Computed values

## Si2ON2 (Cmc21), temperature: 300
HSE06 results
κL along the highest-κL direction (BTE, HSE06, 300 K): 98.92 W/mK
κL,avg (300 K, isotopically pure, BTE, HSE06): 90.63 W/mK
four-phonon scattering fraction for heat-carrying phonons at 300 K (BTE, HSE06): 5.9 %
κ-weighted median phonon MFP (HSE06, BTE, 300 K): 216.0 nm
BTE-calculated a-axis lattice thermal conductivity κL at T = 300 K at the HSE06 level: 73.00 W/mK
phononic thermal conductivity κph parallel to the crystallographic b axis at 300 K from the BTE at the HSE06 level: 95.72 W/mK

## delafossite CuRhO2 (R-3m), temperature: 300
HSE06 results
κL along the highest-κL direction (BTE, HSE06, 300 K): 117.38 W/mK
κL,avg (300 K, isotopically pure, BTE, HSE06): 116.32 W/mK
four-phonon scattering fraction for heat-carrying phonons at 300 K (BTE, HSE06): 12.4 %
κ-weighted median phonon MFP (HSE06, BTE, 300 K): 149.6 nm
BTE-calculated a-axis lattice thermal conductivity κL at T = 300 K at the HSE06 level: 117.38 W/mK
phononic thermal conductivity κph parallel to the crystallographic b axis at 300 K from the BTE at the HSE06 level: 117.38 W/mK

## CoAl(BO3)2 (R-3), temperature: 300
HSE06 results
κL along the highest-κL direction (BTE, HSE06, 300 K): 49.69 W/mK
κL,avg (300 K, isotopically pure, BTE, HSE06): 46.88 W/mK
four-phonon scattering fraction for heat-carrying phonons at 300 K (BTE, HSE06): 2.0 %
κ-weighted median phonon MFP (HSE06, BTE, 300 K): 63.0 nm
BTE-calculated a-axis lattice thermal conductivity κL at T = 300 K at the HSE06 level: 49.69 W/mK
phononic thermal conductivity κph parallel to the crystallographic b axis at 300 K from the BTE at the HSE06 level: 49.69 W/mK

## HgAl2SnP4 (I-4), temperature: 300, grain: 50
HSE06 results
κL along the highest-κL direction (BTE, HSE06, 300 K): 9.80 W/mK
κL,avg (300 K, isotopically pure, BTE, HSE06): 9.78 W/mK
four-phonon scattering fraction for heat-carrying phonons at 300 K (BTE, HSE06): 15.7 %
κ-weighted median phonon MFP (HSE06, BTE, 300 K): 508.7 nm
BTE-calculated a-axis lattice thermal conductivity κL at T = 300 K at the HSE06 level: 9.80 W/mK
phononic thermal conductivity κph parallel to the crystallographic b axis at 300 K from the BTE at the HSE06 level: 9.80 W/mK

## LiMgAlO3 (Imm2), temperature: 300, grain: 20
HSE06 results
κL along the highest-κL direction (BTE, HSE06, 300 K): 28.20 W/mK
κL,avg (300 K, isotopically pure, BTE, HSE06): 22.70 W/mK
four-phonon scattering fraction for heat-carrying phonons at 300 K (BTE, HSE06): 9.0 %
κ-weighted median phonon MFP (HSE06, BTE, 300 K): 44.8 nm
BTE-calculated a-axis lattice thermal conductivity κL at T = 300 K at the HSE06 level: 28.20 W/mK
phononic thermal conductivity κph parallel to the crystallographic b axis at 300 K from the BTE at the HSE06 level: 22.73 W/mK

## MnSiN2 (I-42d), temperature: 300
HSE06 results
remark: without scattering by spins
κL along the highest-κL direction (BTE, HSE06, 300 K): 59.23 W/mK
κL,avg (300 K, isotopically pure, BTE, HSE06): 59.13 W/mK
BTE-calculated a-axis lattice thermal conductivity κL at T = 300 K at the HSE06 level: 59.23 W/mK
phononic thermal conductivity κph parallel to the crystallographic b axis at 300 K from the BTE at the HSE06 level: 59.23 W/mK
component of the lattice thermal conductivity tensor along c at 300 K (DFT-HSE06, BTE): 58.54 W/mK

## ZnGeTeO6 (P4_2nm), temperature: 300
HSE06 results
κL along the highest-κL direction (BTE, HSE06, 300 K): 15.89 W/mK
κL,avg (300 K, isotopically pure, BTE, HSE06): 15.99 W/mK
four-phonon scattering fraction for heat-carrying phonons at 300 K (BTE, HSE06): 4.5 %
κ-weighted median phonon MFP (HSE06, BTE, 300 K): 70.3 nm
BTE-calculated a-axis lattice thermal conductivity κL at T = 300 K at the HSE06 level: 15.33 W/mK
phononic thermal conductivity κph parallel to the crystallographic b axis at 300 K from the BTE at the HSE06 level: 15.33 W/mK

## Pt2GeO6 (Pnnm), temperature: 300
HSE06 results
κL along the highest-κL direction (BTE, HSE06, 300 K): 46.87 W/mK
κL,avg (300 K, isotopically pure, BTE, HSE06): 36.29 W/mK
four-phonon scattering fraction for heat-carrying phonons at 300 K (BTE, HSE06): 12.1 %
κ-weighted median phonon MFP (HSE06, BTE, 300 K): 71.5 nm
BTE-calculated a-axis lattice thermal conductivity κL at T = 300 K at the HSE06 level: 29.82 W/mK
phononic thermal conductivity κph parallel to the crystallographic b axis at 300 K from the BTE at the HSE06 level: 29.82 W/mK

## Ti4O5N2 (P-1), temperature: 300
HSE06 results
κL along the highest-κL direction (BTE, HSE06, 300 K): 3.76 W/mK
κL,avg (300 K, isotopically pure, BTE, HSE06): 3.29 W/mK
four-phonon scattering fraction for heat-carrying phonons at 300 K (BTE, HSE06): 11.8 %
κ-weighted median phonon MFP (HSE06, BTE, 300 K): 24.2 nm
BTE-calculated a-axis lattice thermal conductivity κL at T = 300 K at the HSE06 level: 3.31 W/mK
phononic thermal conductivity κph parallel to the crystallographic b axis at 300 K from the BTE at the HSE06 level: 3.16 W/mK

## MgGeO3 ilmenite, temperature: 300, grain: 20
HSE06 results
κL along the highest-κL direction (BTE, HSE06, 300 K): 17.47 W/mK
κL,avg (300 K, isotopically pure, BTE, HSE06): 16.74 W/mK
four-phonon scattering fraction for heat-carrying phonons at 300 K (BTE, HSE06): 3.1 %
κ-weighted median phonon MFP (HSE06, BTE, 300 K): 62.8 nm
BTE-calculated a-axis lattice thermal conductivity κL at T = 300 K at the HSE06 level: 17.47 W/mK
phononic thermal conductivity κph parallel to the crystallographic b axis at 300 K from the BTE at the HSE06 level: 17.47 W/mK

## Ni2SiO4 (Fd-3m), temperature: 300
HSE06 results
remark: without scattering by spins
κL along the highest-κL direction (BTE, HSE06, 300 K): 25.83 W/mK
κL,avg (300 K, isotopically pure, BTE, HSE06): 26.57 W/mK
BTE-calculated a-axis lattice thermal conductivity κL at T = 300 K at the HSE06 level: 25.83 W/mK
phononic thermal conductivity κph parallel to the crystallographic b axis at 300 K from the BTE at the HSE06 level: 25.83 W/mK
component of the lattice thermal conductivity tensor along c at 300 K (DFT-HSE06, BTE): 25.83 W/mK

## delafossite CuFeO2 (R-3m), temperature: 300
HSE06 results
remark: without scattering by spins
κL along the highest-κL direction (BTE, HSE06, 300 K): 35.40 W/mK
κL,avg (300 K, isotopically pure, BTE, HSE06): 25.00 W/mK
BTE-calculated a-axis lattice thermal conductivity κL at T = 300 K at the HSE06 level: 19.10 W/mK
phononic thermal conductivity κph parallel to the crystallographic b axis at 300 K from the BTE at the HSE06 level: 19.10 W/mK
component of the lattice thermal conductivity tensor along c at 300 K (DFT-HSE06, BTE): 35.40 W/mK
measured: thermal conductivity = 8.6 W/(m K) (301 K)

## CuBe4AlO6 (R-3m), temperature: 300
HSE06 results
κL along the highest-κL direction (BTE, HSE06, 300 K): 127.43 W/mK
κL,avg (300 K, isotopically pure, BTE, HSE06): 102.91 W/mK
four-phonon scattering fraction for heat-carrying phonons at 300 K (BTE, HSE06): 5.3 %
κ-weighted median phonon MFP (HSE06, BTE, 300 K): 52.1 nm
BTE-calculated a-axis lattice thermal conductivity κL at T = 300 K at the HSE06 level: 127.43 W/mK
phononic thermal conductivity κph parallel to the crystallographic b axis at 300 K from the BTE at the HSE06 level: 127.43 W/mK

## ZnTcO3 (R3c), temperature: 300
HSE06 results
remark: without scattering by spins
κL along the highest-κL direction (BTE, HSE06, 300 K): 7.17 W/mK
κL,avg (300 K, isotopically pure, BTE, HSE06): 6.18 W/mK
BTE-calculated a-axis lattice thermal conductivity κL at T = 300 K at the HSE06 level: 5.59 W/mK
phononic thermal conductivity κph parallel to the crystallographic b axis at 300 K from the BTE at the HSE06 level: 5.59 W/mK
component of the lattice thermal conductivity tensor along c at 300 K (DFT-HSE06, BTE): 7.17 W/mK

## MgMn2Se2S (P3m1), temperature: 300
HSE06 results
remark: without scattering by spins
κL along the highest-κL direction (BTE, HSE06, 300 K): 9.75 W/mK
κL,avg (300 K, isotopically pure, BTE, HSE06): 8.62 W/mK
BTE-calculated a-axis lattice thermal conductivity κL at T = 300 K at the HSE06 level: 9.75 W/mK
phononic thermal conductivity κph parallel to the crystallographic b axis at 300 K from the BTE at the HSE06 level: 9.75 W/mK
component of the lattice thermal conductivity tensor along c at 300 K (DFT-HSE06, BTE): 5.82 W/mK

## calcite-type AlBO3, temperature: 300
HSE06 results
κL along the highest-κL direction (BTE, HSE06, 300 K): 42.94 W/mK
κL,avg (300 K, isotopically pure, BTE, HSE06): 42.75 W/mK
four-phonon scattering fraction for heat-carrying phonons at 300 K (BTE, HSE06): 3.4 %
κ-weighted median phonon MFP (HSE06, BTE, 300 K): 35.5 nm
BTE-calculated a-axis lattice thermal conductivity κL at T = 300 K at the HSE06 level: 42.94 W/mK
phononic thermal conductivity κph parallel to the crystallographic b axis at 300 K from the BTE at the HSE06 level: 42.94 W/mK

## NaCaTmS3 (Imm2), temperature: 300
HSE06 results
κL along the highest-κL direction (BTE, HSE06, 300 K): 7.00 W/mK
κL,avg (300 K, isotopically pure, BTE, HSE06): 5.28 W/mK
four-phonon scattering fraction for heat-carrying phonons at 300 K (BTE, HSE06): 11.5 %
κ-weighted median phonon MFP (HSE06, BTE, 300 K): 44.1 nm
BTE-calculated a-axis lattice thermal conductivity κL at T = 300 K at the HSE06 level: 5.57 W/mK
phononic thermal conductivity κph parallel to the crystallographic b axis at 300 K from the BTE at the HSE06 level: 7.00 W/mK

## HgZn2Be7Te10 (P-4m2), temperature: 300
HSE06 results
κL along the highest-κL direction (BTE, HSE06, 300 K): 10.65 W/mK
κL,avg (300 K, isotopically pure, BTE, HSE06): 9.09 W/mK
four-phonon scattering fraction for heat-carrying phonons at 300 K (BTE, HSE06): 10.6 %
κ-weighted median phonon MFP (HSE06, BTE, 300 K): 47.7 nm
BTE-calculated a-axis lattice thermal conductivity κL at T = 300 K at the HSE06 level: 10.65 W/mK
phononic thermal conductivity κph parallel to the crystallographic b axis at 300 K from the BTE at the HSE06 level: 10.65 W/mK

## GaAlO3 (R-3), temperature: 300
HSE06 results
κL along the highest-κL direction (BTE, HSE06, 300 K): 17.16 W/mK
κL,avg (300 K, isotopically pure, BTE, HSE06): 15.84 W/mK
four-phonon scattering fraction for heat-carrying phonons at 300 K (BTE, HSE06): 3.8 %
κ-weighted median phonon MFP (HSE06, BTE, 300 K): 64.4 nm
BTE-calculated a-axis lattice thermal conductivity κL at T = 300 K at the HSE06 level: 15.00 W/mK
phononic thermal conductivity κph parallel to the crystallographic b axis at 300 K from the BTE at the HSE06 level: 15.00 W/mK

## Ag4HgP12 (P2_1/c), temperature: 300
HSE06 results
κL along the highest-κL direction (BTE, HSE06, 300 K): 0.96 W/mK
κL,avg (300 K, isotopically pure, BTE, HSE06): 0.88 W/mK
four-phonon scattering fraction for heat-carrying phonons at 300 K (BTE, HSE06): 17.0 %
κ-weighted median phonon MFP (HSE06, BTE, 300 K): 30.3 nm
BTE-calculated a-axis lattice thermal conductivity κL at T = 300 K at the HSE06 level: 0.84 W/mK
phononic thermal conductivity κph parallel to the crystallographic b axis at 300 K from the BTE at the HSE06 level: 0.86 W/mK

## BePtS2 (P-4m2), temperature: 300
HSE06 results
κL along the highest-κL direction (BTE, HSE06, 300 K): 69.64 W/mK
κL,avg (300 K, isotopically pure, BTE, HSE06): 54.79 W/mK
four-phonon scattering fraction for heat-carrying phonons at 300 K (BTE, HSE06): 5.0 %
κ-weighted median phonon MFP (HSE06, BTE, 300 K): 161.7 nm
BTE-calculated a-axis lattice thermal conductivity κL at T = 300 K at the HSE06 level: 69.64 W/mK
phononic thermal conductivity κph parallel to the crystallographic b axis at 300 K from the BTE at the HSE06 level: 69.64 W/mK

## CdGa2GeAs4 (I-42m), temperature: 300
HSE06 results
κL along the highest-κL direction (BTE, HSE06, 300 K): 14.28 W/mK
κL,avg (300 K, isotopically pure, BTE, HSE06): 14.26 W/mK
four-phonon scattering fraction for heat-carrying phonons at 300 K (BTE, HSE06): 9.1 %
κ-weighted median phonon MFP (HSE06, BTE, 300 K): 209.2 nm
BTE-calculated a-axis lattice thermal conductivity κL at T = 300 K at the HSE06 level: 14.28 W/mK
phononic thermal conductivity κph parallel to the crystallographic b axis at 300 K from the BTE at the HSE06 level: 14.28 W/mK

## MgZnF4 (Cmmm), temperature: 300
HSE06 results
κL along the highest-κL direction (BTE, HSE06, 300 K): 12.83 W/mK
κL,avg (300 K, isotopically pure, BTE, HSE06): 9.76 W/mK
four-phonon scattering fraction for heat-carrying phonons at 300 K (BTE, HSE06): 8.0 %
κ-weighted median phonon MFP (HSE06, BTE, 300 K): 13.8 nm
BTE-calculated a-axis lattice thermal conductivity κL at T = 300 K at the HSE06 level: 7.95 W/mK
phononic thermal conductivity κph parallel to the crystallographic b axis at 300 K from the BTE at the HSE06 level: 8.14 W/mK

## BaMgMn2O6 (P-31m), temperature: 300
HSE06 results
remark: without scattering by spins
κL along the highest-κL direction (BTE, HSE06, 300 K): 15.70 W/mK
κL,avg (300 K, isotopically pure, BTE, HSE06): 12.01 W/mK
BTE-calculated a-axis lattice thermal conductivity κL at T = 300 K at the HSE06 level: 15.70 W/mK
phononic thermal conductivity κph parallel to the crystallographic b axis at 300 K from the BTE at the HSE06 level: 15.70 W/mK
component of the lattice thermal conductivity tensor along c at 300 K (DFT-HSE06, BTE): 3.66 W/mK

## ScInO3 (R-3)
HSE06 results
κL along the highest-κL direction (BTE, HSE06, 300 K): 11.08 W/mK

## Be2PoTe (P-4m2), temperature: 300
HSE06 results
κL along the highest-κL direction (BTE, HSE06, 300 K): 54.42 W/mK
κL,avg (300 K, isotopically pure, BTE, HSE06): 61.77 W/mK
four-phonon scattering fraction for heat-carrying phonons at 300 K (BTE, HSE06): 9.3 %
κ-weighted median phonon MFP (HSE06, BTE, 300 K): 186.0 nm
BTE-calculated a-axis lattice thermal conductivity κL at T = 300 K at the HSE06 level: 54.42 W/mK
phononic thermal conductivity κph parallel to the crystallographic b axis at 300 K from the BTE at the HSE06 level: 54.42 W/mK

## SrPbLa2Ni2Ru2O12 (R3), temperature: 300
HSE06 results
remark: without scattering by spins
κL along the highest-κL direction (BTE, HSE06, 300 K): 1.14 W/mK
κL,avg (300 K, isotopically pure, BTE, HSE06): 1.11 W/mK
BTE-calculated a-axis lattice thermal conductivity κL at T = 300 K at the HSE06 level: 1.14 W/mK
phononic thermal conductivity κph parallel to the crystallographic b axis at 300 K from the BTE at the HSE06 level: 1.14 W/mK
component of the lattice thermal conductivity tensor along c at 300 K (DFT-HSE06, BTE): 1.03 W/mK

## PdB5P7O26 (P2), temperature: 300
HSE06 results
κL along the highest-κL direction (BTE, HSE06, 300 K): 16.30 W/mK
κL,avg (300 K, isotopically pure, BTE, HSE06): 12.03 W/mK
four-phonon scattering fraction for heat-carrying phonons at 300 K (BTE, HSE06): 14.6 %
κ-weighted median phonon MFP (HSE06, BTE, 300 K): 23.9 nm
BTE-calculated a-axis lattice thermal conductivity κL at T = 300 K at the HSE06 level: 16.30 W/mK
phononic thermal conductivity κph parallel to the crystallographic b axis at 300 K from the BTE at the HSE06 level: 4.40 W/mK

## ZnBeS2 (I-42d), temperature: 300
HSE06 results
κL along the highest-κL direction (BTE, HSE06, 300 K): 21.30 W/mK
κL,avg (300 K, isotopically pure, BTE, HSE06): 22.22 W/mK
four-phonon scattering fraction for heat-carrying phonons at 300 K (BTE, HSE06): 7.1 %
κ-weighted median phonon MFP (HSE06, BTE, 300 K): 247.1 nm
BTE-calculated a-axis lattice thermal conductivity κL at T = 300 K at the HSE06 level: 21.30 W/mK
phononic thermal conductivity κph parallel to the crystallographic b axis at 300 K from the BTE at the HSE06 level: 21.30 W/mK

## Te3O8 (C2), temperature: 300
HSE06 results
κL along the highest-κL direction (BTE, HSE06, 300 K): 10.28 W/mK
κL,avg (300 K, isotopically pure, BTE, HSE06): 8.15 W/mK
four-phonon scattering fraction for heat-carrying phonons at 300 K (BTE, HSE06): 9.1 %
κ-weighted median phonon MFP (HSE06, BTE, 300 K): 44.1 nm
BTE-calculated a-axis lattice thermal conductivity κL at T = 300 K at the HSE06 level: 4.25 W/mK
phononic thermal conductivity κph parallel to the crystallographic b axis at 300 K from the BTE at the HSE06 level: 9.67 W/mK

## ZnAu2GeS4 (P-4), temperature: 300
HSE06 results
κL along the highest-κL direction (BTE, HSE06, 300 K): 6.58 W/mK
κL,avg (300 K, isotopically pure, BTE, HSE06): 4.86 W/mK
four-phonon scattering fraction for heat-carrying phonons at 300 K (BTE, HSE06): 20.9 %
κ-weighted median phonon MFP (HSE06, BTE, 300 K): 55.2 nm
BTE-calculated a-axis lattice thermal conductivity κL at T = 300 K at the HSE06 level: 3.88 W/mK
phononic thermal conductivity κph parallel to the crystallographic b axis at 300 K from the BTE at the HSE06 level: 3.88 W/mK

## ScAl(BO3)2 (R-3), temperature: 300, grain: 20
HSE06 results
κL along the highest-κL direction (BTE, HSE06, 300 K): 21.84 W/mK
κL,avg (300 K, isotopically pure, BTE, HSE06): 21.06 W/mK
four-phonon scattering fraction for heat-carrying phonons at 300 K (BTE, HSE06): 3.0 %
κ-weighted median phonon MFP (HSE06, BTE, 300 K): 39.7 nm
BTE-calculated a-axis lattice thermal conductivity κL at T = 300 K at the HSE06 level: 21.84 W/mK
phononic thermal conductivity κph parallel to the crystallographic b axis at 300 K from the BTE at the HSE06 level: 21.84 W/mK